C5H5BrN2 (P21/c): calculated and measured properties

Volume: experiment: 11.37 Å³/atom (173 K, diffraction); 11.45 Å³/atom (diffraction) | calculated: r2SCAN+rVV10 10.83 Å³/atom